Q: What does DFT-HSE06 give for AuCuGa2O4 (P-6m2)?
A: The ΔE_f is -1.3 eV/atom.

Task: estimate the DFT-HSE06 result for MgAl2Se4 (I-42m) (remark: doubtful: it includes the strain energy of another functional's geometry).
Answer: ΔE_f -1.1 eV/atom

Task: estimate the DFT-HSE06 result for CaO3 (Aea2).
Answer: theoretical energy band gap 4.8 eV

Task: estimate the BLYP result for Sn2GeSi (Pmm2) (-0.75% uniaxial strain along [010]).
Answer: mean atomic volume 31 Å³ per atom

Task: estimate the DFT-PBEsol result for Ag2Al2STeSe2 (C2) (+1% biaxial strain in the (001) plane, other dimensions held).
Answer: energy relative to the unstrained structure 1.985 meV/atom and ⟨σ_∥⟩ (tension positive) 1.275 GPa

Task: estimate the DFT-r2SCAN result for ZrHfNb2N4 (P3m1).
Answer: ΔE_f -1.6 eV/atom

Task: estimate the r2SCAN+D3(BJ) result for CuAlCOCl4 (P-1).
Answer: unit-cell parameter a 6.692 angstrom, length of lattice vector b 6.909 angstrom, unit cell dimension c 8.486 angstrom, ρ 2.355 g/cm³, mean NN distance 1.847 angstrom and mean nearest-neighbour distance of Cu 1.801 angstrom
In experiments on it, a = 6.875, b = 7.009, c = 8.736 Å (single crystal, 298 K, single-crystal X-ray diffraction, on the paper's own axes).

Q: What does DFT-HSE06 give for PbSn2ZnSe2S2 (Cm)?
A: The electron band mass is 0.40 mₑ.